Q: What does DFT-PBEsol give for hexagonal Ga6YCa2 (P6/mmm, no. 191) (remark: doubtful)?
A: The cell parameter a is 7.531 Å, the c lattice constant is 3.800 Å and the shortest interatomic contact is 2.499 Å.

Q: What does DFT-r2SCAN give for C substituting for B in YNi3AuB (P-31m) (1 in 6)?
A: The cell parameter a is 5.124 Å, the c lattice constant is 7.095 Å, the average bond length at the dopant site (6 nearest neighbors) is 1.955 Å and the per-atom volume change ΔV/V0 is -0.218 %.

Q: What does DFT-r2SCAN give for Si replacing Ga (SiGa) (7-fold site) in triclinic Ga8Ni3Ca3 (P-1, no. 2) (site fraction 1/16)?
A: The cell parameter a is 4.297 Å, the b is 7.962 Å, the c lattice constant is 8.135 Å, the mean separation between the doped site and its nearest neighbour (NN) is 2.306 Å and the per-atom volume change ΔV/V0 is -0.475 %.

Q: What does DFT-HSE06 give for Rh substituting for Mo in scheelite-type SrMoO4 (I41/a) (25% Rh)?
A: The cell parameter a is 5.409 Å, the c lattice constant is 12.12 Å, the average bond length at the dopant site (4 nearest neighbors) is 1.769 Å and the per-atom volume change ΔV/V0 is 0.098 %.

Task: estimate the DFT-r2SCAN result for NbPtCu (P-6m2).
Answer: cell parameter a 4.345 Å, c lattice constant 2.722 Å, density 13.12 g/cm³, mean nearest-neighbour distance 2.580 Å and shortest interatomic contact 2.508 Å

Task: estimate the DFT-r2SCAN result for Si replacing O (SiO) (site 1 of 2) in rhombohedral Ni4CaO8 (R-3m, no. 166) (site fraction 1/16).
Answer: cell parameter a 5.672 Å and c lattice constant 16.22 Å

Task: estimate the DFT-r2SCAN result for tetragonal Cu2La2Mg (P4/mbm, no. 127).
Answer: cell parameter a 7.974 Å and c lattice constant 3.872 Å
In the lab, it shows a = 7.919 Å (Mo2FeB2 type).

Task: estimate the DFT-r2SCAN result for trigonal Zn5CdS2Se4 (P3m1, no. 156).
Answer: cell parameter a 3.995 Å and c lattice constant 19.63 Å

Task: estimate the DFT-r2SCAN result for Hf replacing Nb (HfNb) in hexagonal AlCu3Nb2 (P63/mmc, no. 194) (site fraction 1/12).
Answer: cell parameter a 4.968 Å, c lattice constant 7.951 Å, average bond length at the dopant site (16 nearest neighbors) 2.940 Å and per-atom volume change ΔV/V0 0.705 %

Q: What does DFT-r2SCAN give for Bi replacing Sb (BiSb) in orthorhombic GaIn3As2Sb2 (Pmm2, no. 25) (site fraction 1/8)?
A: The cell parameter a is 4.393 Å, the b is 8.846 Å, the c lattice constant is 6.257 Å, the average bond length at the dopant site (4 nearest neighbors) is 2.818 Å and the per-atom volume change ΔV/V0 is 0.586 %.

Q: What does DFT-r2SCAN give for orthorhombic Zr2Hf2CN (Cmmm, no. 65)?
A: The cell parameter a is 7.580 Å, the b is 7.710 Å and the c lattice constant is 3.330 Å.

Q: What does r2SCAN+rVV10 give for Cl replacing S (ClS) (site 2 of 4) in trigonal Bi4SnS7 (P-3m1, no. 164) (site fraction 1/21)?
A: The cell parameter a is 4.062 Å, the c lattice constant is 21.88 Å, the average bond length at the dopant site (3 nearest neighbors) is 2.918 Å and the per-atom volume change ΔV/V0 is 0.987 %.

Q: What does DFT-PBEsol give for Bi replacing Sb (BiSb) in rhombohedral SnNiSb (R-3m, no. 166) (site fraction 1/8)?
A: The cell parameter a is 4.474 Å, the c lattice constant is 21.39 Å, the average bond length at the dopant site (4 nearest neighbors) is 2.785 Å and the per-atom volume change ΔV/V0 is 0.865 %.

Task: estimate the DFT-r2SCAN result for Ta replacing Ti (TaTi) (12-fold site) in triclinic Co2Ti5 (P-1, no. 2) (site fraction 1/20).
Answer: cell parameter a 5.567 Å, b 5.649 Å, c lattice constant 7.396 Å, average bond length at the dopant site (12 nearest neighbors) 2.761 Å and per-atom volume change ΔV/V0 0.791 %

Task: estimate the DFT-PBEsol result for Pb replacing Sr (PbSr) in rock-salt SrO (Fm-3m, no. 225) (site fraction 1/16).
Answer: cell parameter a 5.136 Å, average bond length at the dopant site (6 nearest neighbors) 2.616 Å and per-atom volume change ΔV/V0 0.135 %

Q: What does DFT-r2SCAN give for Na replacing K (NaK) in orthorhombic NbKO3 (Amm2, no. 38) (site fraction 1/6)?
A: The cell parameter a is 3.956 Å, the b is 5.697 Å, the c lattice constant is 5.732 Å, the average bond length at the dopant site (12 nearest neighbors) is 2.838 Å and the per-atom volume change ΔV/V0 is -0.741 %.

Q: What does DFT-r2SCAN give for Hf replacing Ti (HfTi) (12-fold site) in trigonal MnTi6P2 (P31m, no. 157) (site fraction 1/18) (remark: doubtful: the cells may differ in a second way, such as a distortion that only some of them made, so their differences needn't come from the stated change)?
A: The cell parameter a is 6.814 Å, the c lattice constant is 3.340 Å, the average bond length at the dopant site (12 nearest neighbors) is 2.850 Å and the per-atom volume change ΔV/V0 is 1.708 %.

Task: estimate the DFT-HSE06 result for Na2TiTeO6 (R-3).
Answer: cell parameter a 5.359 Å, c lattice constant 13.18 Å, density 4.827 g/cm³, mean nearest-neighbour distance 1.998 Å and shortest interatomic contact 1.904 Å

Task: estimate the DFT-HSE06 result for tetragonal ZnBa3N2O (P4/mmm, no. 123).
Answer: cell parameter a 4.100 Å and c lattice constant 9.185 Å

Q: What does DFT-r2SCAN give for monoclinic HgIn4Te3 (P2/c, no. 13)?
A: The cell parameter a is 7.675 Å, the b is 8.800 Å and the c lattice constant is 7.539 Å.

Task: estimate the DFT-r2SCAN result for I substituting for Se (site 1 of 2) in Y8Ge3TeSe4 (R-3m) (1 in 8).
Answer: cell parameter a 8.362 Å, c lattice constant 20.49 Å, average bond length at the dopant site (6 nearest neighbors) 3.040 Å and per-atom volume change ΔV/V0 1.484 %

Q: What does DFT-PBEsol give for Fe2CoPd3Ni2 (R3m)?
A: The cell parameter a is 2.617 Å and the c lattice constant is 50.29 Å.

Q: What does DFT-r2SCAN give for orthorhombic AgFe2S3 (Cmce, no. 64)?
A: The cell parameter a is 10.77 Å, the b is 6.367 Å and the c lattice constant is 12.60 Å.
Experimentally, it has a = 11.639, b = 6.615, c = 12.693 Å (diffraction, on the paper's own axes).

Task: estimate the DFT-r2SCAN result for Mn5Si3-type V5Si3.
Answer: cell parameter a 7.086 Å and c lattice constant 4.798 Å
Experimentally, it has a = 7.121, c = 4.832 Å (hexagonal, stabilized by carbon, boron or nitrogen).

Task: estimate the DFT-r2SCAN result for Ir replacing Rh (IrRh) (11-fold site) in tetragonal Rh5TiAs (P4/mmm, no. 123) (site fraction 1/20).
Answer: cell parameter a 3.903 Å, c lattice constant 6.734 Å, average bond length at the dopant site (11 nearest neighbors) 2.703 Å and per-atom volume change ΔV/V0 0.154 %

Q: What does DFT-HSE06 give for Ru replacing Si (RuSi) in stannite HgCu2SiTe4 (site fraction 1/5)?
A: The cell parameter a is 6.156 Å, the c lattice constant is 11.87 Å, the average bond length at the dopant site (4 nearest neighbors) is 2.524 Å and the per-atom volume change ΔV/V0 is -0.303 %.

Task: estimate the DFT-r2SCAN result for Co replacing Cu (CoCu) in orthorhombic SnZnCu2Se2Te2 (Fmm2, no. 42) (site fraction 1/8).
Answer: cell parameter a 8.330 Å, b 8.433 Å, c lattice constant 11.78 Å, average bond length at the dopant site (4 nearest neighbors) 2.487 Å and per-atom volume change ΔV/V0 0.109 %

Q: What does DFT-r2SCAN give for Na replacing Zr (NaZr) in L12 Rh3Zr (site fraction 1/8)?
A: The cell parameter a is 3.925 Å, the average bond length at the dopant site (12 nearest neighbors) is 2.784 Å and the per-atom volume change ΔV/V0 is -0.377 %.

Q: What does DFT-r2SCAN give for Zn replacing Al (ZnAl) in orthorhombic AlRh5 (Cmmm, no. 65) (site fraction 1/6)?
A: The cell parameter a is 3.790 Å, the b is 11.45 Å, the c lattice constant is 3.786 Å, the average bond length at the dopant site (12 nearest neighbors) is 2.695 Å and the per-atom volume change ΔV/V0 is 0.000 %.

Task: estimate the DFT-r2SCAN result for Ni substituting for Al (site 1 of 3) in Al3B3P4As2 (Cm) (1 in 6).
Answer: cell parameter a 19.07 Å, b 3.484 Å, c lattice constant 6.135 Å, average bond length at the dopant site (4 nearest neighbors) 2.243 Å and per-atom volume change ΔV/V0 -3.409 %

Task: estimate the DFT-r2SCAN result for Si replacing In (SiIn) (site 3 of 3) in tetragonal GaIn2N3 (P-4m2, no. 115) (site fraction 1/16).
Answer: cell parameter a 3.387 Å, c lattice constant 14.47 Å, average bond length at the dopant site (4 nearest neighbors) 1.792 Å and per-atom volume change ΔV/V0 -1.800 %

Q: What does DFT-r2SCAN give for monoclinic PdCs2Sb2 (C2/c, no. 15)?
A: The cell parameter a is 7.675 Å, the b is 15.25 Å and the c lattice constant is 6.846 Å.